Simulation summary

[DFT (r2SCAN)] GaYN2 (space group R3m, #160) (remark: doubtful): hole mass (harmonic mean over directions) = 1.821 m_e
[optB88-vdW] K3NaN4F2 (space group Cm): density of states within about 0.2 eV of the Fermi level = 0.450 states/eV per atom
[r2SCAN+rVV10] HgCPN (space group P2_1/m, #11): mean distance from N to its nearest neighbour = 1.167 Å, mean distance from P to its nearest neighbour = 1.763 Å
[MACE-MPA-0 (machine-learned potential)] CrCu8 (space group I4/mmm): lowest optical phonon at the zone centre (negative if imaginary) = 131.5 cm⁻¹
[DFT (PBEsol)] Nb2TaAsP2 (space group Imm2, #44): energy of formation = -1.0 eV per atom
[DFT (PBEsol)] Zn4SbPN6 (space group Cm): static permittivity = 12
[DFT (LDA)] InCuBa (space group P-6m2, #187): elastic constant C13 = 34.41 GPa, elastic constant C33 = 47.25 GPa, elastic constant C44 = 18.46 GPa, Poisson's ratio (Hill average) = 0.363, longitudinal speed of sound in a polycrystal = 3.138 km/s, transverse speed of sound in a polycrystal = 1.454 km/s
[r2SCAN+D3(BJ)] SbH (space group Ama2): lowest optical phonon at the zone centre (negative if imaginary) = 35.32 cm⁻¹
[DFT (LDA)] BeAg2SnS4 (space group I-42m) (remark: without LO-TO splitting): top optical phonon = 571 cm⁻¹
[MACE-MPA-0 (machine-learned potential)] SnNiPd2 (space group Fm-3m, #225) (remark: without LO-TO splitting): top optical phonon = 176 cm⁻¹
[GAM] SnCdAgCuS4 (space group I-4, #82): elastic constant C13 = 37.66 GPa, elastic constant C33 = 59.20 GPa, elastic constant C44 = 26.80 GPa, Poisson's ratio (Hill average) = 0.314, longitudinal speed of sound in a polycrystal = 4.027 km/s, transverse speed of sound in a polycrystal = 2.095 km/s
[WC] RbCrSe2 (space group I-4m2): density of states within about 0.2 eV of the Fermi level = 0.479 states/eV per atom, mean Fermi velocity = 3.093 10⁵ m/s, spin polarisation near the Fermi level = 100 %, largest spin moment on one atom = 3.227 μB
[LAK] Sc3AuIn2 (space group P4/mmm): energy of formation = -0.6 eV per atom
[EAM (force field)] Ag2Pt5Pd (space group P2/m, #10): volume = 15 Å³ per atom
[DFT (r2SCAN)] InScAl3N5 (space group R3m) (remark: without LO-TO splitting): top optical phonon = 830 cm⁻¹
[PET-MAD-S 1.6 (machine-learned potential)] C11b MoGe2, under uniaxial strain of -1.2% in the [100] direction: volume = 15 Å³ per atom [observed: unstrained MoGe2 (Pnma): volume = 15.65 Å³/atom (diffraction)]